r2SCAN meta-GGA predicts that Al₄Zr₂C₅ [No. 166] (under biaxial strain of +0.75% in the (0001) plane) has a N(E) within ~0.4 eV of E_F of 0.151 states/eV per atom, an E_strained − E_unstrained of 1.972 meV atom⁻¹ and an average in-plane stress (tensile positive) of 3.512 GPa.
DFT (PBEsol) gives Zr₃CN₂ [No. 12] (keeping the Ti₃CN₂ lattice) a N(E) within ~0.4 eV of E_F of 0.225 states/eV per atom.
TPSS gives TiMn₆Al₃As₃ [No. 187] a N(E) within ~0.4 eV of E_F of 0.596 states/eV per atom, a spin polarization near the Fermi level of 6.20 % and a highest spin moment of any atom of 2.076 μ_B.
DFT (PBE) gives Na2Hf3Cl8 [R-3m] (on the lattice of Na2Ti3Cl8) a N(E) within ~0.4 eV of E_F of 0.440 states/eV per atom.
revPBE predicts that IrAl₂ [No. 123] has a N(E) within ~0.4 eV of E_F of 0.321 states/eV per atom.
DFT (PBEsol) predicts that CoNi₂B₃ [No. 12] (under 6 GPa) has a N(E) within ~0.4 eV of E_F of 0.362 states/eV per atom.
DFT (PBEsol) predicts that MnCoPtPd [No. 25] (-0.5% axial strain in the [100] direction) has a N(E) within ~0.4 eV of E_F of 1.036 states/eV per atom and a highest spin moment of any atom of 3.557 μ_B.
r2SCAN meta-GGA predicts that Ru₄Pt₂NiAl₇ [No. 99] (-1.2% axial strain in the [110] direction) has a N(E) within ~0.4 eV of E_F of 0.416 states/eV per atom, an E_strained − E_unstrained of 1.884 meV atom⁻¹ and a stress along the uniaxial loading direction (positive for tension) of -3.779 GPa.
DFT-LDA predicts that ordered W₀.₅Mo₀.₅PI [No. 26] (+2% strain along the [001] axis, no transverse cell relaxation) has a N(E) within ~0.4 eV of E_F of 0.596 states/eV per atom.
DFT (PBEsol) predicts that HfZrTiN3 [P3m1] has a N(E) within ~0.4 eV of E_F of 0.339 states/eV per atom.
DFT (PBEsol) predicts that ReMoO₆ [No. 90] (under biaxial strain of -2% in the (100) plane) has a N(E) within ~0.4 eV of E_F of 0.152 states/eV per atom, an E_strained − E_unstrained of 11.00 meV atom⁻¹ and an average in-plane stress (tensile positive) of -6.932 GPa.
DFT (PBEsol) predicts that Cu3S2Se [P-6m2] has a N(E) within ~0.4 eV of E_F of 0.306 states/eV per atom.
DFT (PBEsol) predicts that MgCo₆Ge₆ [No. 191] (under biaxial strain of +3% in the (0001) plane) has a N(E) within ~0.4 eV of E_F of 0.576 states/eV per atom and an average in-plane stress (tensile positive) of 9.565 GPa.
DFT (PBEsol) gives Ti₈C₅ [No. 166] (+1% equibiaxial strain in (112̄0), other strain components zero) a N(E) within ~0.4 eV of E_F of 0.514 states/eV per atom, an E_strained − E_unstrained of 3.310 meV atom⁻¹ and an average in-plane stress (tensile positive) of 4.193 GPa.
DFT (PBE) gives HfSi₆C₄Ge₃ [No. 160] a N(E) within ~0.4 eV of E_F of 0.252 states/eV per atom.
SCAN predicts that NiRu₃Si₈ [No. 221] (keeping the Co₃NiSi₈ lattice) has a N(E) within ~0.4 eV of E_F of 0.332 states/eV per atom.
DFT-LDA gives Ga₂NAs [No. 156] a N(E) within ~0.4 eV of E_F of 0.106 states/eV per atom.
DFT (PBEsol) predicts that Hf₂TiVO₈ [No. 3] (remark: doubtful) has a N(E) within ~0.4 eV of E_F of 0.276 states/eV per atom and a spin polarization near the Fermi level of 97.12 %.
DFT (PBEsol) predicts that HfSiC₂ [No. 156] has a N(E) within ~0.4 eV of E_F of 0.385 states/eV per atom.
optB88-vdW predicts that orthorhombic PdSe₂ has a N(E) within ~0.4 eV of E_F of 0.590 states/eV per atom.
DFT (PBEsol) predicts that RuCoIrTiSi₈ [No. 25] (keeping the RuCoIrNiSi₈ lattice) has a N(E) within ~0.4 eV of E_F of 0.399 states/eV per atom.
DFT (PBEsol) gives AgSbOTe [No. 156] (keeping the AgSbOSe lattice) a N(E) within ~0.4 eV of E_F of 0.380 states/eV per atom.
DFT (PBE) predicts that Ca₂Si₃C [No. 155] has a N(E) within ~0.4 eV of E_F of 0.296 states/eV per atom.
DFT (PBE) predicts that ordered Mo₀.₇₅W₀.₂₅O₂ [No. 10] (keeping the Nb₃WO₈ lattice) has a N(E) within ~0.4 eV of E_F of 0.449 states/eV per atom.
DFT-LDA gives Ag₃CuNi₂Sn₂ [No. 6] (under biaxial strain of -2% in the (001) plane) a N(E) within ~0.4 eV of E_F of 0.404 states/eV per atom.
DFT (PBE) predicts that TiGeSi [Pmc21] has a N(E) within ~0.4 eV of E_F of 0.306 states/eV per atom.
r2SCAN meta-GGA predicts that half-Heusler LiAuSb has a N(E) within ~0.4 eV of E_F of 0.401 states/eV per atom.
DFT (PBE) gives Ta₂MoCo₉ [No. 160] a N(E) within ~0.4 eV of E_F of 0.952 states/eV per atom.
As measured, unstrained YMn6Sn6 (P6/mmm) has an ordered moment of 1.95 μB (single crystal, for Mn, 1.5 K, single-crystal neutron diffraction). SCAN predicts that YMn6Sn6 [P6/mmm] (+2.4% uniaxial strain along [0001], other dimensions held) has a N(E) within ~0.4 eV of E_F of 0.707 states/eV per atom, a spin polarization near the Fermi level of -41.65 % and a highest spin moment of any atom of 3.353 μ_B.
RPBE gives Ta₂NbN₃ [No. 143] (remark: doubtful: the average over energy may be far from the value at the Fermi level itself, and can even change the other way) a N(E) within ~0.4 eV of E_F of 0.122 states/eV per atom.
PW91 predicts that TaV5N6 [P-6m2] has a N(E) within ~0.4 eV of E_F of 0.204 states/eV per atom.
DFT (PBEsol) gives MoPt₂Si₃ [No. 26] a N(E) within ~0.4 eV of E_F of 0.214 states/eV per atom.